Computed values

Task: estimate the PBE result for fcc titanium ((111)-plane biaxial strain: +0.8%).
Answer: volume 17.6 Å3/atom
As measured, unstrained Ti (P63/mmc) has a volume of 17.66 Å³/atom (diffraction).

Q: What does r²SCAN give for vacancy-ordered double perovskite rubidium hexachlorostannate(IV) (pressurized to 1.5 GPa)?
A: The volume is 26.9 Å3/atom.
When Rb2SnCl6 (Fm-3m) at ambient pressure is measured, the volume is 28.94 Å³/atom (diffraction).

Task: estimate the PBEsol result for wolfram.
Answer: volume 15.7 Å3/atom
Experimentally, W (Im-3m) has a volume of 15.85 Å³/atom (diffraction).

Task: estimate the PW91 result for MgZnO2 (P-4m2, No. 115) ((100)-plane biaxial strain: +0.8%).
Answer: volume 12.4 Å3/atom

Task: estimate the PBEsol result for CuPt (P4/mmm, No. 123).
Answer: volume 13.3 Å3/atom

Task: estimate the PBE result for NbWMo2 (Fm-3m, No. 225).
Answer: volume 16.3 Å3/atom

Task: estimate the r²SCAN result for antifluorite dicalcium silicide.
Answer: volume 30.7 Å3/atom

Task: estimate the PBE result for Zn2SeTe (P-4m2, No. 115) ((001)-plane biaxial strain: -3.6%).
Answer: volume 25.5 Å3/atom

Q: What does MACE-MPA-0 (machine-learned potential) give for NiGa2 (P-3m1)?
A: The volume is 14.8 Å3/atom.

Q: What does PET-OMat-S (machine-learned potential) give for Li2CuSb (F-43m, No. 216) (under uniaxial strain of +2% in the [111] direction)?
A: The volume is 16.1 Å3/atom.

Task: estimate the r²SCAN result for NaCl-type hafnium(IV) carbide ((110)-plane biaxial strain: -1%).
Answer: volume 12.3 Å3/atom

Task: estimate the PBE result for B1 lanthanum monoantimonide.
Answer: volume 35.3 Å3/atom
Experimentally, it has a volume of 34.17 Å³/atom (diffraction).

Task: estimate the PBEsol result for gold ((001)-plane biaxial strain: -2%).
Answer: volume 16.9 Å3/atom
In the lab, unstrained Au (Fm-3m) shows a volume of 16.88 Å³/atom (293 K, diffraction).

Task: estimate the PBEsol+D3 result for aluminium antimonide (pressurized to 2 GPa).
Answer: volume 28.3 Å3/atom
Measurements on AlSb (F-43m) at ambient pressure find a volume of 28.86 Å³/atom (diffraction).

Task: estimate the PET-OMAD-S (machine-learned potential) result for wurtzite zinc(II) sulfide.
Answer: volume 19.2 Å3/atom
In the lab, it shows a volume of 19.81 Å³/atom (diffraction).

Task: estimate the LDA result for CuAu3 (Pm-3m, No. 221).
Answer: volume 15.5 Å3/atom
Experimentally, CuAu3 (Pm-3m) has a volume of 15.76 Å³/atom (diffraction).

Task: estimate the PBE result for PbZnS2 (P-4m2, No. 115).
Answer: volume 27.2 Å3/atom

Q: What does LDA give for CoRuAl2 (P4/mmm, No. 123) (superlattice, 2/2 stacking)?
A: The volume is 12.0 Å3/atom.

Q: What does r²SCAN give for AlHfC2 (P-6m2, No. 187)?
A: The volume is 13.3 Å3/atom.

Q: What does PBE give for rutile tin(IV) oxide ((001)-plane biaxial strain: -3%)?
A: The volume is 12.1 Å3/atom.
As measured, unstrained SnO2 (P42/mnm) has a volume of 11.92 Å³/atom (diffraction).

Task: estimate the PBEsol result for zinc-blende GaN (F-43m).
Answer: volume 11.4 Å3/atom
In the lab, GaN (P63mc) shows a volume of 11.52 Å³/atom (diffraction).

Q: What does PBE give for AlB2-type tantalum diboride (P6/mmm, No. 191)?
A: The volume is 9.2 Å3/atom.
As measured, TaB2 (P6/mmm) has a volume of 8.90 Å³/atom (diffraction).

Task: estimate the PBE result for beryllium (P6_3/mmc, No. 194).
Answer: volume 7.9 Å3/atom
In experiments on it, the volume is 8.11 Å³/atom (diffraction).

Task: estimate the RPBE result for hcp metallic lithium.
Answer: volume 21.1 Å3/atom
In experiments on it, the volume is 21.34 Å³/atom (78 K, diffraction).

Q: What does PBE give for AuCd-type MoPt?
A: The volume is 15.4 Å3/atom.

Task: estimate the MACE-MPA-0 (machine-learned potential) result for TiVCN (P3m1, No. 156).
Answer: volume 9.2 Å3/atom

Q: What does EAM (force field) give for gamma-titanium monoaluminide?
A: The volume is 16.7 Å3/atom.

Task: estimate the PBEsol result for B2 YCu.
Answer: volume 20.1 Å3/atom

Q: What does revPBE give for L12 scandium trialuminide?
A: The volume is 17.6 Å3/atom.

Q: What does PBEsol give for K4Mg4Sb3P (I4mm, No. 107)?
A: The volume is 29.8 Å3/atom.

Q: What does LDA give for magnesium silver antimonide (F-43m, No. 216)?
A: The volume is 21.8 Å3/atom.
Experiment gives MgAgSb (I-4c2) a volume of 22.27 Å³/atom (diffraction).

Q: What does PET-OMAD-S (machine-learned potential) give for Ta2CuAl5 (P4/mmm)?
A: The volume is 15.3 Å3/atom.